Within DFT (LDA), a neutral bismuth-on-selenium antisite (Bi_Se) (site 3 of 3) in nevskite (BiSe) (36-site supercell) (remark: doubtful) is found to have a net spin moment of the cell of 0.016 μB and a largest spin moment on one atom of 0.001 μB.

A neutral Se vacancy (next to 2 Sn and 1 Ti) in TiSnSe2Te2 (Pm) (24-atom cell, from the pure elements) was studied in DFT (LDA) (remark: doubtful: it includes the strain energy of another functional's geometry), where its formation energy equals 1.3 eV.

graphite (C) (P6_3/mmc) was studied in rev-vdW-DF2, where its lattice constant a equals 2.465 Å, its lattice constant c equals 6.578 Å, its density equals 2.304 g/cm³, its mean distance to the nearest neighbour equals 1.423 Å and its mean spacing of the layers equals 3.289 Å. Experimentally, C (P63/mmc) has a = 2.456, c = 6.706 Å (graphite) and a density of 2.25 g/cm³ (hexagonal, 293 K).

Within DFT (LDA), a (11-20) slab of Au3AgIn (P3m1) (film 6.9 angstroms in thickness) is found to have a density of states within about 0.2 eV of the Fermi level of 0.396 states/eV per atom.

Within DFT-PBE, a (11-20) slab of CdHgSe2 (P3m1) (film 4.3 angstroms in thickness) is found to have an ionization potential of 5.6 eV.

In3Al3N4P2 (P3m1) was studied in LAK, where its density of states within about 0.4 eV of the Fermi level equals 0.053 states/eV per atom.

Within DFT-PBEsol, V substituting for Ti (site 2 of 2) in BaSrTi2O6 (Pm) (25% V) (remark: doubtful: the moment doesn't fit the electron count, so bands are partly filled on this k-mesh) is found to have a net spin moment of the cell of 0.754 μB and a largest spin moment on one atom of 0.556 μB.

Within r2SCAN+rVV10, Bi3AsSb4Se6Te6 (Pm) is found to have an electron effective mass of 0.23 m_e.

Within LDA (VWN), a 2D slab of beta-MoTe2 (layer number N = 1) is found to have a density of states within about 0.2 eV of the Fermi level of 0.267 states/eV per atom.

Ga3Al2PSbAs3 (Cm) was studied in PBE+D3 (remark: doubtful: it includes the strain energy of another functional's geometry), where its formation energy equals -0.3 eV/atom.

A (001) slab of Na (Pm-3n) (film 7.5 angstroms in thickness) was studied in DFT-PBE, where its work function equals 2.6 eV. Experimentally, Na (Im-3m) has a work function of 2.7 eV (polycrystal, preferred literature value).

A (10-10) slab of TiPdGe (P-62m) (film 9.5 angstroms in thickness) was studied in DFT-PBE, where its density of states within about 0.2 eV of the Fermi level equals 0.863 states/eV per atom.

Mg2Pr (I4_1/amd) was studied in DFT (r2SCAN), where its volume equals 28 Å³/atom. When Mg2Pr (Fd-3m) is measured, the volume is 27.33 Å³/atom (diffraction).

GaAl2As3 (P3m1) was studied in DFT-PBEsol, where its calculated widest gap near the Fermi level equals 1.058 eV and its calculated gap between filled and empty levels equals 1.058 eV.

Within DFT-PBEsol, the (11-20) surface of ferroelectric LiTaO3 (R3c) (10.3 Å film) is found to have a mean distance to the nearest neighbour of 1.897 Å, a distance between the film's outermost nuclei of 9.680 Å and a shortest distance between two atoms of 1.794 Å.

Within DFT (LDA), a (001) slab of Ni3Sn4 (C2/m) (film 5.0 angstroms in thickness) is found to have a surface energy of 1.1 J/m2.

AuNiSb2 (P-3m1) was studied in DFT-PBE, where its lowest optical phonon at the zone centre (negative if imaginary) equals 69.87 cm⁻¹.

Within DFT (LDA), a (001)-oriented film of Si (roughly 10 angstroms thick) (remark: doubtful) is found to have a density of states within about 0.2 eV of the Fermi level of 0.381 states/eV per atom.

A (100) slab of TaNiAl2 (I-4m2) (film 5.6 angstroms in thickness) was studied in DFT (LDA), where its mean distance to the nearest neighbour equals 2.566 Å, its distance between the film's outermost nuclei equals 3.984 Å and its shortest distance between two atoms equals 2.496 Å.

Within HSE06@PBE, a (110) slab of HfZrO4 (I4_1/a) (film 3.6 angstroms in thickness) is found to have a calculated band gap of 5.5 eV.

The (010) surface of Co3Al4 (Cm) (5.4 Å film) was studied in DFT-PBEsol, where its density of states within about 0.2 eV of the Fermi level equals 1.150 states/eV per atom.

Within PBE+D3(BJ), SnCuO2 (P4mm) is found to have a density of states within about 0.2 eV of the Fermi level of 0.387 states/eV per atom and a mean Fermi velocity of 3.529 10⁵ m/s.

Within DFT-PBEsol, a (11-20) slab of Cd2NF (R-3m) (film 5.2 angstroms in thickness) is found to have a surface energy of 1.1 J/m2.

The (001) surface of rock-salt HfN (Fm-3m) (6.8 Å film) was studied in WC (remark: doubtful: it includes the strain energy of another functional's geometry), where its surface energy equals 1.7 J/m2.

A (010) slab of Ga2AlAs3 (Imm2) (film 12.2 angstroms in thickness) was studied in PW91, where its electron affinity equals 4.0 eV.

MgCdZn4O6 (R3) was studied in DFT-PBEsol, where its hole mass (harmonic mean over directions) equals 0.480 m_e and its energy of mixing from MgZn2O3 and CdZn2O3 in the R3 structure equals -1.957 meV/atom.

Li4AgCl3Br2 (Immm) was studied in DFT-PBEsol, where its electron effective mass equals 0.48 m_e.

C49 TiSi2 was studied in DFT (r2SCAN), where its density of states within about 0.4 eV of the Fermi level equals 0.265 states/eV per atom.

Within DFT (r2SCAN), a neutral germanium-on-rhodium antisite (Ge_Rh) in LaRhGe3 (Fmm2) (25-atom supercell, +1.2% in-plane biaxial strain, (110)-oriented in the ordered crystal's frame) is found to have a density of states within about 0.4 eV of the Fermi level of 0.306 states/eV per atom.

Platinum at the iridium position (Pt_Ir) in IrCuAl4 (R-3m) (1 out of 4) was studied in DFT (r2SCAN), where its substitution energy equals -0.5 eV.

Within DFT-PBE, Na4SeSO8 (F222) (remark: doubtful) is found to have a hole mass (harmonic mean over directions) of 5.601 m_e.

NiAgIn3 (P3m1) was studied in DFT-PBE, where its bulk modulus equals 68 GPa.